Simulation summary

We ran HSE06 on MoLi3O3F3 [R3] (biaxial ε_∥ = -2%, (0001) plane) and found that its calculated bandgap energy is 5.62 eV.

We ran AM05 on Sc2O2Se [P-3m1] (remark: without LO-TO splitting) and found that its highest optical phonon frequency at Γ is 492 cm⁻¹.

When cubic diamond (C) (biaxial ε_∥ = +1.2%, (110) plane) is calculated with r2SCAN, the mass density is 3.448 g/cm³, the average nearest-neighbor distance is 1.548 Å, the shortest bond length from C to its first coordination sphere is 1.548 Å, the first-shell C bond distance (max.) is 1.561 Å and the lattice strain perpendicular to the (110) planes is -0.137 %. Measurements on unstrained C (diamond, Fd-3m) find a density of 3.5 g/cm³ (CVD).

We ran rVV10 on SnO [Pmn2_1] (biaxially strained by +2% in the (001) plane, cell otherwise fixed) and found that its calculated bandgap energy is 1.54 eV. In the lab, unstrained SnO (P4/nmm) shows a band gap of 0.7 eV (indirect, optical absorption).

When Sn2PtCdO6 [Cmmm] is calculated with r2SCAN (remark: without LO-TO splitting), the highest optical phonon frequency at Γ is 727 cm⁻¹.

We ran revTPSS on CdMg2TeSe2 [Cc] (remark: doubtful) and found that its reciprocal of the direction-averaged inverse hole effective mass is 0.429 m₀.

When Al3CuZn2Sm6 [Cmmm] is calculated with PET-OMat-S (machine-learned potential), the compression modulus is 56 GPa.

When MgZnCdSe2Te [Cm] is calculated with PBEsol, the reciprocal of the direction-averaged inverse hole effective mass is 0.310 m₀, the G_H is 16.87 GPa, the aggregate Young's modulus Y (VRH) is 45.33 GPa, the frequency of the highest optical mode at Γ in the computed cell is 310.2 cm⁻¹, the ΔH_mix relative to MgZn2Se2Te (P3m1) and MgCd2Se2Te (P3m1) is 0.300 meV/atom and the Poisson's ratio from the Hill-averaged bulk and shear moduli is 0.344.

We ran PBEsol on InAlSc [F-43m] and found that its compression modulus is 65 GPa.

We ran MACE-MPA-0 (machine-learned potential) on Sn3SiGe4 [Amm2] (biaxial ε_∥ = -0.5%, (100) plane) and found that its lowest optical phonon frequency at Γ (imaginary shown as negative) is 43.40 cm⁻¹.

When CdPbSSe [P6_3mc] is calculated with HISS, the calculated bandgap energy is 2.08 eV.

We ran optB88-vdW on TiZrBa2O6 [Fm-3m] ([111] axis strained uniaxially by -0.75%) and found that its strain energy per atom is 0.657 meV/atom and its applied uniaxial stress (σ > 0 for tension) is -1.990 GPa.

We ran BEEF-vdW on In2Au2Sb [P-3m1] (remark: doubtful) and found that its density of states within about 0.2 eV of the Fermi energy is 0.420 states/eV per atom.

When Cd4MgS2Se3 [R3m] is calculated with r2SCAN+rVV10, the effective mass of electrons is 0.14 m₀.

We ran PBEsol on L-Mg2NF (biaxial ε_∥ = +2%, (110) plane) (remark: without LO-TO splitting) and found that its highest optical phonon frequency at Γ is 541 cm⁻¹.

When scheelite-type CaMoO4 [I41/a] (-1% biaxial strain in the (001) plane) is calculated with LDA, the calculated smallest valence-to-conduction band gap at the same k-point is 3.143 eV. As measured, unstrained CaMoO4 (tetragonal scheelite, I41/a) has a band gap of 4.5 eV (single crystal, optical absorption).